How well do first-principles methods describe L12 Pt3In (Pm-3m)?

Volume: calculated: GGA-PBE 16.59 Å³/atom; PET-OMat-S (machine-learned potential) 16.58 Å³/atom; r²SCAN+rVV10 16.09 Å³/atom; LDA 15.58 Å³/atom; SG4 15.87 Å³/atom; AM05 15.82 Å³/atom; r²SCAN 16.17 Å³/atom; OFR2 15.99 Å³/atom; GGA-PBEsol 15.91 Å³/atom; LAK 17.01 Å³/atom; PBE+rVV10L 16.4 Å³/atom; HSE06 16.06 Å³/atom; BLYP 17.71 Å³/atom; BEEF-vdW 16.93 Å³/atom | lab: 15.86 Å³/atom (diffraction)
Band gap: calculated: PBEsol+SOC 0.00 eV; r²SCAN+D3(BJ) 0.00 eV; r²SCAN-L 0.00 eV; r²SCAN 0.00 eV; vdW-DF 0.00 eV; HSE06 0.00 eV; sX-LDA 0.00 eV; LDA 0.00 eV; SCAN 0.00 eV; HISS 0.00 eV; GGA-PBEsol 0.00 eV; r²SCAN+rVV10 0.00 eV; BEEF-vdW 0.00 eV; TM 0.00 eV | lab: 0 eV (Cu3Au type, a metal, no gap)
Density: calculated: GGA-PBEsol 18.26 g/cm³; LDA 18.54 g/cm³; GGA-PBE 17.52 g/cm³; r²SCAN 17.97 g/cm³; r²SCAN+rVV10 18.19 g/cm³ | lab: 18.33 g/cm³ (yixunite)
Debye temperature: calculated: MACE-MPA-0 (machine-learned potential) 241.9 K; revPBE 248.3 K; CHGNet 0.3.0 (machine-learned potential) 140.7 K; GGA-PBEsol 272.1 K; WC 262.7 K; BLYP 217.4 K; SevenNet-0 (machine-learned potential) 195.9 K; r²SCAN 263.2 K; SevenNet-l3i5 (machine-learned potential) 223.3 K; GGA-PBE 252.2 K; PET-OMAD-S (machine-learned potential) 243.9 K; r²SCAN+rVV10 269.9 K; PET-MAD-S 1.6 (machine-learned potential) 249.2 K; LDA 276.5 K | lab: 272 K (Cu3Au type, calorimetric, extrapolated to 0 K)
Lattice constant a: calculated: r²SCAN 4.014 Å; GGA-PBEsol 3.993 Å; GGA-PBE 4.049 Å; LDA 3.973 Å | lab: 3.988 Å (diffraction)